AuFRaSe (space group P4/nmm, tetragonal)
functional: PET-MAD-S 1.6 (machine-learned potential)
atomic volume: 24 Å^3/atom

SrRuP (space group P4/nmm), -0.8% biaxial strain in the (001) plane
functional: DFT (r2SCAN)
atomic volume: 24 Å^3/atom

wurtzite aluminum nitride (space group P63mc, hexagonal), -0.75% biaxial strain in the (11-20) plane
functional: DFT (PBEsol)
atomic volume: 10 Å^3/atom
experiment: unstrained AlN (P63mc): volume 10.43 Å³/atom (diffraction)

GePdTi (space group P-6m2, hexagonal)
functional: DFT-LDA
atomic volume: 15 Å^3/atom
experiment: GePdTi (P-62m): volume 15.52 Å³/atom (293 K, diffraction)

AlCo3GaSr (space group P63/mmc, hexagonal)
functional: DFT (r2SCAN)
atomic volume: 16 Å^3/atom

FLuSe (space group Cmcm, orthorhombic)
functional: SOGGA
atomic volume: 20 Å^3/atom

Ba2Mg2S3Se (space group Pmm2, orthorhombic), +1% uniaxial strain along [001]
functional: PET-OMat-S+D3(BJ) (machine-learned potential)
atomic volume: 26 Å^3/atom

beta-HgS (space group F-43m)
functional: PET-OMAD-S (machine-learned potential)
atomic volume: 25 Å^3/atom
experiment: volume 25.05 Å³/atom (diffraction)

Au2CaInS4 (space group I-42m, tetragonal)
functional: HSEsol
atomic volume: 21 Å^3/atom

epsilon-Cu3Sn (space group Pmmn, orthorhombic), +1.6% biaxial strain in the (001) plane
functional: hybrid DFT (HSE06)
atomic volume: 15 Å^3/atom
experiment: unstrained Cu3Sn (Pmmn): volume 14.05 Å³/atom (diffraction)

NbCoIrSi2 (space group I-4m2)
functional: DFT (PBEsol)
atomic volume: 14 Å^3/atom

NbCo2Cu (space group Fm-3m), +0.75% biaxial strain in the (001) plane
functional: AM05
atomic volume: 12 Å^3/atom

Cd2Mg2SeTe3 (space group Fmm2, orthorhombic)
functional: optPBE-vdW
atomic volume: 34 Å^3/atom

lead sesquioxide (Pb2O3) (space group P21/c, monoclinic), at 16 GPa
functional: SevenNet-0 (machine-learned potential)
atomic volume: 14 Å^3/atom
experiment: Pb2O3 (P21/c) at ambient pressure: volume 15.28 Å³/atom (diffraction)

SrCaSn2O6 (space group Amm2)
functional: MACE-MPA-0 (machine-learned potential)
atomic volume: 13 Å^3/atom

Al2In3P2Sb3 (space group R3m, rhombohedral), +3% uniaxial strain along [1-100]
functional: PET-OMat-S (machine-learned potential)
atomic volume: 30 Å^3/atom